{"compound": "HfO4Si", "space_group": "I-4m2", "system": "biaxially strained by +0.75% in the (001) plane", "method": "HSE06@PBE", "computed smallest direct gap [eV]": 5.911}
{"compound": "WMoTe4", "space_group": "P-6m2", "system": "+1.6% uniaxial strain along [1-100]", "method": "vdW-DF-cx", "computed smallest direct gap [eV]": 0.863}
{"compound": "In3Ga2P3As2", "space_group": "Imm2", "system": "+0.75% biaxial strain in the (010) plane", "method": "HSE06", "computed smallest direct gap [eV]": 1.274}
{"compound": "cubic HfO3Pb", "experiment": "HfO3Pb (perovskite, Pbam): band gap 3.4 eV (optical measurement)", "method": "PBE", "computed smallest direct gap [eV]": 2.406}
{"compound": "ST12 C", "experiment": "C (diamond, Fd-3m): smallest direct gap 7.3 eV (Γ25'v to Γ15c)", "method": "PBEsol", "computed smallest direct gap [eV]": 5.455}
{"compound": "ordered In0.75Al0.25P0.5As0.5", "space_group": "Cm", "system": "biaxially strained by +2% in the (001) plane", "method": "GW (G0W0 from PBE)", "computed smallest direct gap [eV]": 0.976}
{"compound": "ordered In0.5Ga0.5S", "space_group": "P-3m1", "method": "PBE+D3(BJ)", "computed smallest direct gap [eV]": 1.014}
{"compound": "ScN", "space_group": "P63mc", "system": "on the lattice of InN", "experiment": "unstrained ScN (rock-salt, Fm-3m): smallest direct gap 2.1 eV", "method": "PBEsol", "computed smallest direct gap [eV]": 2.841}
{"compound": "ordered PtS0.5Se1.5", "system": "2D form, ε_biax = +2.4% in plane", "method": "PBEsol", "computed smallest direct gap [eV]": 1.335}
{"compound": "AsIn3P2", "space_group": "Pmm2", "system": "biaxially strained by +1% in the (001) plane", "method": "PBE0", "computed smallest direct gap [eV]": 1.550}
{"compound": "BiHf2LiO6", "space_group": "I-42m", "system": "P = 4 GPa", "method": "PBEsol", "computed smallest direct gap [eV]": 2.346}
{"compound": "cubic RbCdF3", "space_group": "Pm-3m", "method": "PBEsol0", "computed smallest direct gap [eV]": 7.331}